Simulation summary

Within HSE, BeHg₃S₄ (space group P4̄3m, No. 215) is found to have an atomic volume of 22.5 Å³/atom.
Ba₂HfNbO₆ (space group Fm3̄m, No. 225) (+1% biaxial strain in the (111) plane) was studied in PBEsol+DMFT, where its maximum long-time d-shell magnetic moment in the paramagnetic phase equals 0.425 μB, its largest equal-time local magnetic moment of any d shell equals 1.480 μB and its quasiparticle mass renormalisation equals 1.463.
Within PET-OMat-S (machine-learned potential), Ag₂CuInS₄ (space group I4̄2m, No. 121) is found to have a Voigt–Reuss–Hill shear modulus of 13.16 GPa, an isotropic Young's modulus in the Voigt–Reuss–Hill (VRH) scheme of 36.83 GPa, a c11 of 66.60 GPa, a c12 of 56.21 GPa, a c13 of 57.47 GPa and a c33 of 80.24 GPa.
LiYbAg₂P₂ (space group P3̄m1, No. 164) was studied in PET-OMat-S (machine-learned potential), where its bulk modulus K equals 79 GPa.
SnCd₄S₂Te₃ (space group I4mm, No. 107) (on the lattice of SnGe4S2Te3) was studied in vdW-DF, where its calculated bandgap equals 0.00 eV.
MoFe₃ (space group Cmcm, No. 63) was studied in GGA-PBEsol, where its ρ_calc equals 9.202 g/cm³, its average nearest-neighbor distance equals 2.442 Å, its lattice constant a equals 5.646 Å, its unit-cell parameter b equals 8.192 Å, its c lattice constant equals 4.112 Å and its mean distance between the iron site and the 14 closest atoms equals 2.653 Å.
Measurements on Cr3Rh (Pm-3n) find a = 4.656 Å (β A15, annealed at 1200 °C). Within r²SCAN, A15 Cr₃Rh is found to have a lattice constant a of 4.593 Å, a ρ_calc of 8.873 g/cm³, an average nearest-neighbor distance of 2.364 Å, a shortest Rh–neighbor distance in the first coordination shell of 2.568 Å and a largest Rh–ligand distance in the first coordination shell of 2.568 Å.
Within EAM (force field), Ti3Al (space group P63/mmc) (+5.4% shear strain between [1-100] and [0001]) is found to have a total energy per atom referenced to zero strain of 3.930 meV/atom and a shear stress of 1.267 GPa.
Within HSE, ZnGa₂SnN₄ (space group Pm, No. 6) is found to have a calculated bandgap of 1.54 eV.
UAu₄Al (space group F4̄3m, No. 216) was studied in MACE-MPA-0 (machine-learned potential) (remark: without LO-TO splitting), where its ω_max(Γ) equals 205 cm⁻¹.
Within HSE, Tl₂Te (space group P3̄m1, No. 164) (+4.5% biaxial strain in the (0001) plane, other dimensions held) is found to have a calculated Eg^dir of 1.122 eV and a ⟨σ∥⟩ (tension positive) of 1.455 GPa.
Experiment gives CClN (Pmmn) at ambient pressure a volume of 21.63 Å³/atom (diffraction). CClN (space group I4mm, No. 107) (at 1.5 GPa) was studied in HSE06+D3, where its atomic volume equals 20.8 Å³/atom.
SnC₉Si₂ (space group P4̄m2, No. 115) (+3.6% uniaxial strain along [110]) was studied in LAK, where its calculated bandgap equals 0.33 eV.
CsBH₂F₂ (space group Imm2, No. 44) was studied in rSCAN, where its calculated bandgap equals 5.64 eV.
Within r²SCAN+rVV10, Pb₃STeSe (space group C2/m, No. 12) (remark: doubtful) is found to have a me* of 0.15 mₑ.
La₂Ni₂SnSiAs₂ (space group P4mm, No. 99) (+1% biaxial strain in the (001) plane, other dimensions held) was studied in r²SCAN+SOC, where its electronic density of states near the Fermi level (within about 0.2 eV) equals 0.577 states/eV per atom.
Within SevenNet-0 (machine-learned potential), MnGe (space group P2₁3, No. 198) (-2% biaxial strain in the (111) plane) is found to have an atomic volume of 13.2 Å³/atom.
Within HSE, GeSb₂Se₄ (space group I4̄m2, No. 119) is found to have a calculated bandgap of 0.00 eV.
Mn₄Pt₂CuAu (space group C222, No. 21) was studied in optB88-vdW, where its electronic density of states near the Fermi level (within about 0.2 eV) equals 0.395 states/eV per atom, its spin polarization near EF equals -3.81 % and its highest spin moment of any atom equals 3.729 μB.
Pb₂Cd₂S₃Te (space group Amm2, No. 38) was studied in GLLB-SC, where its me* equals 0.40 mₑ.
δ-VPO₅ (+2% uniaxial strain along [001]) was studied in HSE, where its calculated Eg^dir equals 3.385 eV and its directional harmonic mean hole mass ⟨1/mh*⟩⁻¹ equals 4.882 mₑ.
Ta₅Al (space group C2/m, No. 12) (at 9 GPa) was studied in HISS, where its electronic density of states near the Fermi level (within about 0.2 eV) equals 0.489 states/eV per atom.
Within GGA-PBEsol, ordered Hf₀.₅Ti₀.₅O₂ (space group I4̄m2, No. 119) (remark: doubtful: two programs disagree under PBEsol) is found to have an atomic volume of 12.7 Å³/atom.
LaInS2 (space group R-3m) (-1.5% biaxial strain in the (0001) plane) was studied in GGA-PBEsol, where its directional harmonic mean hole mass ⟨1/mh*⟩⁻¹ equals 0.349 mₑ, its total energy per atom referenced to zero strain equals 2.965 meV/atom and its ⟨σ∥⟩ (tension positive) equals -1.046 GPa.